Computed values

InGaSeTe (R3m), 2D form, 3 layers thick by HSE06@PBE => calculated smallest direct gap 0.671 eV
(11-20) Sc3AlN4 surface (R-3m), 6.2-Å-thick slab by HSE06 => calculated smallest direct gap 2.501 eV
NbS2 (niobium disulfide) (R-3m), 2D form, 4 layers thick by LDA => calculated band gap 0.00 eV; vs expt.: bulk NbS2 (2H, P63/mmc): band gap 0 eV (a metal, no gap)
Pb7S2Te5 (C2/m) by HSE06 => calculated widest gap near the Fermi level 0.765 eV, calculated gap between filled and empty levels 0.765 eV
Zr2Co2In (P4/mbm), substitutional sodium on the zirconium site, dopant: Na, 25% by PBE => density of states within about 0.4 eV of the Fermi level 1.016 states/eV per atom, spin polarisation near the Fermi level -12.00 %, net spin moment of the cell 1.033 μB, largest spin moment on one atom 0.653 μB
(11-20) hexagonal close-packed aluminum surface, 8.5-Å-thick slab by PBEsol (remark: doubtful: it includes the strain energy of another functional's geometry) => surface energy 1.07 J/m2; vs expt.: Al (Fm-3m): mean surface energy 1.14 J/m² (at 23-32% of melting temperature, possibly oxidized surface, void annealing)
zinc-blende GaSb (F-43m), (110) surface, 13.2 Å film by LDA => ionization energy 4.59 eV; vs expt.: ionisation energy 4.91 eV ((110) face)
Ta3N5 (Cmcm), (001) surface, 20.7 Å film by PBE0@PBE => calculated band gap 3.05 eV
Sn2ReWS8, 2D form by PET-OMat-S (machine-learned potential) => energy of formation -0.24 eV/atom
(100) MgPbO2 surface (P4/nmm), 6.4-Å-thick slab by vdW-DF-cx => ionization energy 5.60 eV
InGaTe5 (I-4) by PET-MAD-S 1.6 (machine-learned potential) => energy of formation -0.32 eV/atom
Ca3Au3PSb2 (P-6) by PBEsol => energy of formation -0.81 eV/atom
BaPtSi3 (I4mm), neutral Pt interstitial, 25-atom cell, from the pure elements by PET-OMat-S (machine-learned potential) => defect formation energy 0.92 eV
CaBr2 (calcium bromide), thin film exposing the (001) face, approx. thickness 11 Å, Pb instead of the outermost Ca by LDA => ionization energy 6.38 eV
(001) Pt2Mo-type VNi2 surface, 7.5-Å-thick slab by revPBE => density of states within about 0.2 eV of the Fermi level 1.421 states/eV per atom
W3MoSe8 (P-6m2), neutral selenium-on-tungsten antisite defect (site 2 of 2), 36-atom supercell, referenced to the pure elements by PET-MAD-S 1.6 (machine-learned potential) (remark: doubtful: it includes the strain energy of another functional's geometry) => defect formation energy 4.84 eV
PtCu3 (Pm-3m), substitutional zinc on the platinum site, site fraction 1/8 by PBE => density of states within about 0.4 eV of the Fermi level 0.348 states/eV per atom
GaP (gallium phosphide) (P3m1), substitutional mercury on the gallium site, site fraction 1/18 by r2SCAN (remark: doubtful: it includes the strain energy of another functional's geometry) => substitution energy 2.15 eV
Li2Se (lithium selenide) (Immm), neutral interstitial fluorine, +0.5% biaxial (110) strain, 24-atom supercell, Li-rich conditions by r2SCAN (remark: doubtful: it includes the strain energy of another functional's geometry) => defect formation energy -1.86 eV
Zn3SeTe2 (F222) by PBE => lattice constant a 6.040 Å, lattice constant b 6.045 Å, lattice constant c 18.06 Å, density 5.341 g/cm³, mean distance to the nearest neighbour 2.594 Å, mean distance from Se to its 4 nearest neighbours 2.534 Å
In4Se3S (C2/m), 2D form, 2 layers thick by PBE+D3(BJ) => cleavage energy 0.30 J/m2
(010) B3SbAs2 surface (Imm2), 15.7-Å-thick slab by r2SCAN => ionization energy 4.83 eV
PdNi7Ge4Si4 (Pm) by PET-OMat-S (machine-learned potential) => energy of formation -0.38 eV/atom
(11-20) InGa2SbAs2 surface (P3m1), 4.3-Å-thick slab by HSE06 => electron affinity 3.54 eV